Calculated properties

| compound | space group | case | method | result | measured |
|---|---|---|---|---|---|
| InGaAlN3 | Cm | +2.4% biaxial strain in the (010) plane | DFT (PBE) | volume 13 Å³/atom | - |
| BaAs2 | P6/mmm | - | DFT (PBEsol) | volume 27 Å³/atom | BaAs2 (Pc): volume 28.99 Å³/atom (diffraction) |
| Zr₃MoSi₄ | No. 6 | - | PET-OMat-S (machine-learned potential) | formation energy -0.7 eV/atom | - |
| TiNbO4 | Cmmm | - | PW91 | density of states within about 0.2 eV of the Fermi level 0.582 states/eV per atom | - |
| ScNbSe₂Te₂ | No. 187 | - | PBE+D3(BJ) | density 6.197 g/cm³; mean distance to the nearest neighbour 2.728 Å; lattice constant a 3.739 Å; lattice constant c 12.20 Å; mean distance from the Nb site to its 6 nearest neighbours 2.802 Å | - |
| SrMn₂BiO₆ | No. 107 | uniaxial [100] strain of -3.6% | DFT (PBEsol) | volume 11 Å³/atom | - |
| ZrMoN₂ | No. 164 | +3% (112̄0) biaxial strain, out-of-plane dimension fixed | r2SCAN+D3(BJ) | density of states within about 0.2 eV of the Fermi level 0.309 states/eV per atom; energy relative to the unstrained cell 44.32 meV/atom; mean in-plane stress, positive in tension 20.20 GPa | - |
| WTa₃ | No. 123 | - | DFT (PBEsol) | density of states within about 0.2 eV of the Fermi level 1.033 states/eV per atom; shear modulus (Hill average) 73.40 GPa; Young's modulus (Hill average) 199.3 GPa; elastic constant C11 330.6 GPa; elastic constant C12 188.1 GPa; elastic constant C13 184.8 GPa | - |
| Ge₃Si₂C | No. 156 | biaxial ε∥ = +2%, (112̄0) plane | GFN1-xTB (tight binding) | volume 20 Å³/atom | - |
| β′-MgAg | - | - | LAK | volume 19 Å³/atom | volume 18.00 Å³/atom (diffraction) |
| Ba₂TiSnO₆ | No. 225 | - | DFT (PBE) | volume 14 Å³/atom | - |
| NiAs-type manganese selenide | No. 194 | biaxial ε∥ = -2%, (0001) plane | DFT (PBE) | theoretical band gap 0.0 eV | unstrained MnSe (NaCl type, Fm-3m): band gap 2.5 eV |
| α-rhodium(III) oxide | - | +3% (0001) biaxial strain, out-of-plane dimension fixed | DFT (PBE) | lowest optical phonon at the zone centre (negative if imaginary) 174.5 cm⁻¹ | - |
| ordered ZnS₀.₄Se₀.₄Te₀.₂ | No. 160 | biaxial ε∥ = +1.6%, (0001) plane | DFT (PBEsol) | lattice constant a 4.032 Å; lattice constant c 48.28 Å; density 4.958 g/cm³; mean distance to the nearest neighbour 2.404 Å; shortest distance from Se to its first shell of neighbours 2.426 Å; longest distance from Se to its first shell of neighbours 2.460 Å | - |
| SiGe | Cm | - | DFT (PBEsol) | formation energy 0.0 eV/atom | - |
| KLaTi₂O₆ | No. 38 | - | DFT (PBE) | volume 12 Å³/atom | - |